Computed values

[r²SCAN+rVV10] LiGaH4 (space group P2/c, #13): average volume per atom = 10.8 Å³/atom
[r²SCAN+rVV10] KSbTe2 (space group R-3m, #166): average volume per atom = 35.2 Å³/atom
[r²SCAN] LaBiS (space group P4/nmm, #129): average volume per atom = 28.2 Å³/atom
[r²SCAN] Sr6Hg4Si (space group P4/mmm, #123): average volume per atom = 32.8 Å³/atom
[r²SCAN+rVV10] TaWO5(OH) (space group P1): average volume per atom = 11.5 Å³/atom
[r²SCAN] InGeP (space group P3m1): average volume per atom = 24.8 Å³/atom
[r²SCAN+rVV10] SrPdAsP (space group Amm2, #38): average volume per atom = 22.7 Å³/atom
[HSE] Tl3OCl (space group P6_3/mmc, #194): average volume per atom = 27.3 Å³/atom
[r²SCAN] Mg2RhB6 (space group Pmma, #51): average volume per atom = 9.3 Å³/atom
[r²SCAN] In3Sn4P3S4 (space group P1, #1): average volume per atom = 25.6 Å³/atom
[r²SCAN+rVV10] RbKGe2Cl6 (space group P2_1/c, #14): average volume per atom = 28.5 Å³/atom
[r²SCAN+rVV10] NbTe2 (space group R-3m, #166): average volume per atom = 27.6 Å³/atom [measured: NbTe2 (C2/m): volume = 26.20 Å³/atom (diffraction)]
[r²SCAN] NiAs-type ZrTe (space group P63/mmc): average volume per atom = 24.1 Å³/atom [measured: volume = 22.75 Å³/atom (diffraction)]
[optB86b-vdW] InSnCl3 (space group R-3): average volume per atom = 30.4 Å³/atom
[rev-vdW-DF2] SnF2 (space group C2/c, #15): average volume per atom = 17.8 Å³/atom [measured: SnF2 (P212121): volume = 18.11 Å³/atom (diffraction)]
[r²SCAN] TlSbS2 (space group R3): average volume per atom = 27.6 Å³/atom [measured: TlSbS2 (P-1): volume = 26.66 Å³/atom (diffraction)]
[r²SCAN] Zr6ReSb2 (space group P-62m): average volume per atom = 22.0 Å³/atom
[r²SCAN] Ho2Ag4InAl (space group P4/mmm): average volume per atom = 20.0 Å³/atom
[r²SCAN+rVV10] KGe2SbTe4 (space group R-3m, #166): average volume per atom = 30.6 Å³/atom
[r²SCAN+rVV10] LiSn2Se3 (space group Cmcm, #63): average volume per atom = 23.9 Å³/atom
[r²SCAN] LiZnAl (space group Imma): average volume per atom = 16.5 Å³/atom
[r²SCAN+rVV10] K2MgGeCl6 (space group Fm-3m): average volume per atom = 26.1 Å³/atom
[r²SCAN] CaBe5 (space group P6/mmm, #191): average volume per atom = 11.9 Å³/atom
[r²SCAN+rVV10] ThC2 (space group C2): average volume per atom = 15.5 Å³/atom [measured: ThC2 (C2/c): volume = 14.69 Å³/atom (diffraction)]
[r²SCAN] LaCuH3 (space group Pm-3m, #221): average volume per atom = 10.5 Å³/atom
[r²SCAN] Ti3InB4 (space group P-6m2, #187): average volume per atom = 11.2 Å³/atom
[r²SCAN] CaZnSi2 (space group Cmcm, #63): average volume per atom = 18.8 Å³/atom
[r²SCAN+rVV10] Lu2SnSe4 (space group Fd-3m, #227): average volume per atom = 29.4 Å³/atom
[r²SCAN] Li4TiGeO6 (space group Cm, #8): average volume per atom = 10.8 Å³/atom
[r²SCAN+rVV10] Ag3Zn2SbO6 (space group C2/m): average volume per atom = 12.9 Å³/atom
[r²SCAN+U] cubic double perovskite Sr2CoSbO6, no spin: average volume per atom = 11.8 Å³/atom
[r²SCAN] BaNb2O6 (space group P-3c1, #165): average volume per atom = 15.7 Å³/atom [measured: BaNb2O6 (P21/c): volume = 13.86 Å³/atom (diffraction)]